Computed values

LaYSc2Ge2O10 [#5]
functional: MACE-MPA-0 (machine-learned potential)
volume: 13.4 Å³/atom

Hf4MoPd [#123]
functional: DFT-PBEsol
volume: 18.7 Å³/atom

Ta2W2Mo [#107]
functional: r²SCAN+SOC
volume: 16.5 Å³/atom

Hg4SSe2Te [#121]
functional: DFT-HSE06
volume: 29.9 Å³/atom

CsRbCaCl4 [#107], (001)-plane biaxial strain: -1.2%
functional: MS2
volume: 34.0 Å³/atom

Ti2Te [#194]
functional: PET-OMAD-S (machine-learned potential)
volume: 19.5 Å³/atom

Fr6H2BrCl3 [#8], (100)-plane biaxial strain: -1.5%
functional: DFT-r2SCAN
volume: 42.6 Å³/atom

GaAl4N2As3 [I-4m2]
functional: rVV10
volume: 17.7 Å³/atom

ZnBiI [Cmcm], +0.8% uniaxial strain along [001]
functional: DFT (LDA)
volume: 34.1 Å³/atom

FeB-type titanium monosilicide [#62], (001)-plane biaxial strain: -1%
functional: LAK
volume: 14.7 Å³/atom

Au2AgIn [#123]
functional: r²SCAN+D3(BJ)
volume: 18.4 Å³/atom

TaAl2 [#180], at a pressure of 10 GPa
functional: DFT-HSE06
volume: 15.6 Å³/atom

CaHgC4N4S4 [#82]
functional: OFR2
volume: 18.6 Å³/atom

Cs2Na3LiSbAs [Pm]
functional: DFT-HSE06
volume: 34.9 Å³/atom

BaPdInGa [R3m]
functional: DFT-PBEsol
volume: 26.0 Å³/atom

CaBiO2I [I4mm]
functional: r²SCAN+D4
volume: 21.2 Å³/atom

MoGeO2 [#166], -3% strain applied along the [11-20] axis
functional: DFT-HSE06
volume: 11.4 Å³/atom

stannite Cu2ZnGeTe4
functional: HISS
volume: 27.1 Å³/atom

VW2CN2 [#5], at a pressure of 5 GPa
functional: PET-OMAD-S (machine-learned potential)
volume: 9.5 Å³/atom

VGeAs [#107]
functional: TM
remark: doubtful: the cell isn't fully relaxed
volume: 14.4 Å³/atom

Pb2Mg2STe2Se [Amm2]
functional: vdW-DF-cx
volume: 29.5 Å³/atom

TiSi4C5 [#82], (001)-plane biaxial strain: +2.4%
functional: DFT-PBEsol
volume: 11.1 Å³/atom

fluorite-type cobalt disilicide, -3% strain applied along the [111] axis
functional: LAK
volume: 12.5 Å³/atom
observed: unstrained CoSi2 (Fm-3m): volume 12.87 Å³/atom (diffraction)

BaCaS2 [P63/mmc]
functional: DFT-r2SCAN
volume: 27.6 Å³/atom

YGaAl2N4 [#25]
functional: DFT-HSE06
volume: 12.3 Å³/atom

SnSi3Ge2N8 [#6]
functional: DFT-HSE06
volume: 11.9 Å³/atom

LiIn3 [#139]
functional: WC
volume: 22.5 Å³/atom

antifluorite lithium telluride [#225], (001)-plane biaxial strain: -1%
functional: r²SCAN+D3(BJ)
volume: 22.0 Å³/atom
observed: unstrained Li2Te (Fm-3m): volume 22.93 Å³/atom (diffraction)

Ra2LaSbO6 [#148], +1.5% strain applied along the [11-20] axis
functional: DFT-PBEsol
volume: 16.5 Å³/atom

Nb3W5 [#229]
functional: DFT-r2SCAN
volume: 16.6 Å³/atom

LaRh2B2O [I4/mmm]
functional: DFT-r2SCAN
volume: 12.7 Å³/atom

Pb2SSe [#115]
functional: DFT-r2SCAN
volume: 37.9 Å³/atom